DFT results

| compound | space group | system | theory | remark | volume [Å³ per atom] | experiment |
|---|---|---|---|---|---|---|
| Ge7Sn | P-4m2 | - | GGA-PBEsol | - | 24.3 | - |
| GeO8V3 | Immm | - | r²SCAN | - | 9.7 | - |
| BaCu4P2 | R-3m | -1% biaxial strain in the (0001) plane | GGA-PBEsol | - | 15.9 | - |
| Ga2In2Se3Te3 | P2/m | - | vdW-DF3-opt1 | doubtful: it relaxed to a cell whose proportions differ from the given one's by over 8% | 25.8 | - |
| C2H8MnN2O4Te2 | P21/c | pressurized to 8 GPa | rVV10 | - | 10.8 | - |
| Sn4Te10V | P-3m1 | [11-20] axis strained uniaxially by -2% | HSE06+D3(BJ) | - | 28.2 | - |
| indium pyrosilicate | P21/m | - | PET-OMat-S (machine-learned potential) | - | 12.3 | In2Si2O7 (C2/m): volume 11.89 Å³/atom (300 K, diffraction) |
| Ba4Co4Ge3Si | I4mm | -1% equibiaxial strain in (001) | PET-OMAD-S (machine-learned potential) | - | 25.9 | - |
| AuNiSn | P-62m | -0.8% equibiaxial strain in (11-20) | r²SCAN | - | 16.8 | - |
| C4H10F4GeS2 | P21/c | at 4.5 GPa | rVV10 | - | 8.7 | C4H10F4GeS2 (P21/c) at ambient pressure: volume 10.28 Å³/atom (120 K, diffraction) |
| hcp Cu | P63/mmc | - | HSE | - | 12.0 | Cu (Fm-3m): volume 11.81 Å³/atom (diffraction) |
| C2GaMn4Zn | P-6m2 | - | BEEF-vdW | - | 11.3 | - |
| magnesium orthostannate | Cmc21 | - | r²SCAN | - | 10.6 | - |
| BaFeN3 | Pmc21 | - | GGA-PBEsol | - | 16.7 | - |
| Hg2S7Zn5 | I-4m2 | - | r2SCAN+D4+SOC | - | 20.9 | - |
| C20H8N2S4 | P21/c | pressurized to 2 GPa | r2SCAN+D3(BJ) | - | 10.5 | C20H8N2S4 (P21/c) at ambient pressure: volume 11.75 Å³/atom (173 K, diffraction) |
| LiZnGe | P63/mmc | - | r²SCAN | - | 16.0 | LiZnGe (P-6m2): volume 16.49 Å³/atom (diffraction) |
| Os2U | Fd-3m | - | PET-OMat-S (machine-learned potential) | - | 17.9 | volume 17.68 Å³/atom (diffraction) |
| InPd9Sn2 | P4/mmm | - | GGA-PBEsol | - | 15.7 | - |
| WO3 | Pbcn | +3.6% uniaxial strain along [001] | PET-OMat-S (machine-learned potential) | - | 14.7 | unstrained WO3 (P21/c): volume 13.22 Å³/atom (diffraction) |
| CdHg4SeTe4 | Imm2 | -3% equibiaxial strain in (001) | GGA-PBEsol | - | 32.5 | - |
| AgEuMg2Si | I4mm | - | optPBE-vdW | - | 22.9 | - |
| CoZn | Pmmn | - | HISS | doubtful: it relaxed to a cell whose proportions differ from the given one's by over 8% | 13.5 | - |
| AlAu6 | R-3 | pressurized to 5 GPa | SevenNet-l3i5 (machine-learned potential) | - | 17.2 | - |